GaScN2 in P-4m2; GW (G0W0 from PBEsol); calculated band gap 2.97 eV
rhombohedral InSe, -1% uniaxial strain along [11-20]; PET-MAD-S 1.6+D3(BJ) (machine-learned potential); volume 29.1 Å³ per atom
Li6SbBi in R-3m, +0.5% biaxial strain in the (0001) plane; r²SCAN; hole mass (harmonic mean over directions) 0.253 m_e; energy relative to the unstrained cell 0.294 meV/atom; mean in-plane stress, positive in tension 0.551 GPa
1T-SnSe$_{2}$ in P$\bar{3}$m1; PET-OMat-S+D3(BJ) (machine-learned potential); elastic constant C44 7.66 GPa; Poisson's ratio (Hill average) 0.289
TiCo in Pm$\bar{3}$m, -1.5% biaxial strain in the (001) plane; r²SCAN; density of states within about 0.2 eV of the Fermi level 0.609 states/eV per atom; mean Fermi velocity 4.217 10⁵ m/s; spin polarisation near the Fermi level 64.94 %; largest spin moment on one atom 1.333 μB; energy relative to the unstrained cell 6.571 meV/atom; mean in-plane stress, positive in tension -4.773 GPa
TaMoSe4 in Pm, on the lattice of TaMoS4; LDA; calculated band gap 0.00 eV
PbSnSSe in R3m; GGA-PBEsol; mean electron mass 0.39 electron masses
ZrSnSi$_{2}$O$_{8}$ in Immm, -4.5% biaxial strain in the (001) plane, other dimensions held; GGA-PBEsol; hole mass (harmonic mean over directions) 1.553 m_e; energy relative to the unstrained cell 110.2 meV/atom; mean in-plane stress, positive in tension -42.67 GPa
Ge$_{2}$Sc$_{2}$Te$_{5}$ in P$\bar{3}$m1; GLLB-SC; mean electron mass 0.53 electron masses
WO$_{3}$ in Pm$\bar{3}$m, +1% biaxial strain in the (001) plane; GGA-PBE (remark: doubtful); hole mass (harmonic mean over directions) 1.786 m_e
TiGe$_{2}$ in I4/mmm; GGA-PBEsol; density of states within about 0.2 eV of the Fermi level 0.916 states/eV per atom; mean Fermi velocity 4.248 10⁵ m/s
Pb2TeS in R-3m; r²SCAN; energy of formation -0.57 eV per atom
EuMgGe in Pnma; PBE+U; volume 25.4 Å³ per atom
In$_{2}$Al$_{3}$P$_{3}$As$_{2}$ in R3m, +1.6% biaxial strain in the (0001) plane; GGA-PBEsol; lattice constant a 4.110 Å; lattice constant c 48.99 Å; density 3.847 g/cm³; mean distance to the nearest neighbour 2.422 Å; shortest distance from As to its first shell of neighbours 2.492 Å; longest distance from As to its first shell of neighbours 2.633 Å
Cr3Si in Fm-3m; GGA-PBEsol; density of states within about 0.2 eV of the Fermi level 0.859 states/eV per atom; mean Fermi velocity 2.972 10⁵ m/s; spin polarisation near the Fermi level -1.88 %; shear modulus (Hill average) 93.44 GPa; Young's modulus (Hill average) 247.3 GPa; elastic constant C11 301.9 GPa [measured: Cr3Si (Pm-3n): shear modulus = 137 GPa, Young's modulus = 350 GPa]
YHfCoNi in Pmc21; SCAN; calculated band gap 0.00 eV
TiSi$_{4}$C$_{5}$ in R3m; PET-MAD-S 1.6+D3(BJ) (machine-learned potential); bulk modulus 201 GPa
CoPd in P$\bar{6}$m2; GGA-PBEsol; net moment 1.08 μB per atom [measured: CoPd (alloy, Fm-3m): saturation moment per atom = 1.165 μB (magnetic induction)]
dhcp Al, +2% biaxial strain in the (0001) plane; GGA-PBEsol; lowest optical phonon at the zone centre (negative if imaginary) 88.97 cm⁻¹
Ba$_{2}$ZrPbO$_{6}$ in P4/mmm; MACE-MPA-0 (machine-learned potential); volume 15.9 Å³ per atom
ordered Ta$_{0.5}$Nb$_{0.5}$N in Imm2; SevenNet-l3i5+D3(BJ) (machine-learned potential) (remark: without LO-TO splitting); top optical phonon 509 cm⁻¹
Ba$_{2}$HfPbO$_{6}$ in P4/mmm; SevenNet-0 (machine-learned potential) (remark: without LO-TO splitting); top optical phonon 660 cm⁻¹
AlB$_{3}$N$_{4}$ in Pmm2; GFN1-xTB (tight binding) (remark: doubtful: it relaxed to a cell whose proportions differ from the given one's by over 8%); volume 11.5 Å³ per atom
CsSb$_{2}$ in Fd$\bar{3}$m; GGA-PBEsol; bulk modulus 34 GPa